At the SCAN level, a Cu atom occupying a Zn lattice site (Cu_Zn) in Ni3Zn (Pm-3m, cubic) (25% Cu-doped) shows a density of electronic states g(E) within roughly 0.4 eV on either side of the Fermi level of 0.858 states/eV per atom, a spin polarization near EF of -52.11 %, a total spin moment per cell of 5.959 μB and a highest spin moment of any atom of 0.522 μB.
At the GGA-PBEsol level, the (110) surface of ScZrGa2 (Pmmm, orthorhombic) (slab thickness = 4.8 Å) shows a density of electronic states g(E) within roughly 0.2 eV on either side of the Fermi level of 1.017 states/eV per atom.
At the r²SCAN level, CaMg3H8 (Immm) shows a lattice parameter a of 6.343 Å, a cell length b of 6.376 Å and a lattice constant c of 6.710 Å.
According to PBE+D4, SrSi2 (Pnma, orthorhombic) has a calculated largest spacing between adjacent energy levels near the Fermi level of 0.573 eV and a calculated electronic gap between occupied and empty levels of 0.573 eV. In the lab, SrSi2 (P4332) shows a band gap of 0.04 eV (polycrystal, electrical transport).
At the GGA-PBEsol level, neutral antisite Ta on the W sublattice (Ta_W) in TaWSi4 (Cmmm, orthorhombic) (36-atom cell, μi = μi(pure element)) shows a formation enthalpy of -0.23 eV.
According to PET-OMat-S (machine-learned potential), a Mg atom occupying a Ti lattice site (Mg_Ti) in TiSb2 (I4/mcm, tetragonal) (on 1 of 8 sublattice sites) has an energy of substitution of 0.99 eV.
At the GGA-PBEsol level, neutral antisite Al on the Ga sublattice (Al_Ga) (site 4 of 6) in Al2InGa9N12 (Cm, monoclinic) (24-atom host supercell) shows a mean outward relaxation of the nearest neighbours around the defect of -0.046 Å and a maximum host-atom displacement of 0.053 Å.
According to LDA, zinc-blende AlAs (F-43m) has a frequency of the highest optical mode at Γ in the computed cell of 389.4 1/cm.
According to GGA-PBEsol, the (11-20) surface of TlBiSeTe (R3m, rhombohedral) (slab thickness = 8.7 Å) has a mean NN distance of 2.855 Å, an extent of the slab's atomic coordinates along the surface normal of 6.635 Å and a minimum atomic pair distance r_min of 2.708 Å.
According to PW91, Li substituting for Ag in AgO (P42/mmc) (25% Li) (remark: doubtful: the average over energy may be far from the value at the Fermi level itself, and can even change the other way) has a density of electronic states g(E) within roughly 0.4 eV on either side of the Fermi level of 0.336 states/eV per atom.
At the GGA-PBEsol level, the (100) surface of tetragonal SrHfO3 (I4/mcm, tetragonal) (slab thickness = 11.4 Å) (remark: doubtful) shows a calculated lowest direct bandgap of 3.955 eV. As measured, SrHfO3 (Pnma) has a band gap of 6.1 eV (film, spectroscopic ellipsometry).
According to GGA-PBEsol, alpha-Ti3O5 has a magnetic moment of 0.20 μ_B/atom.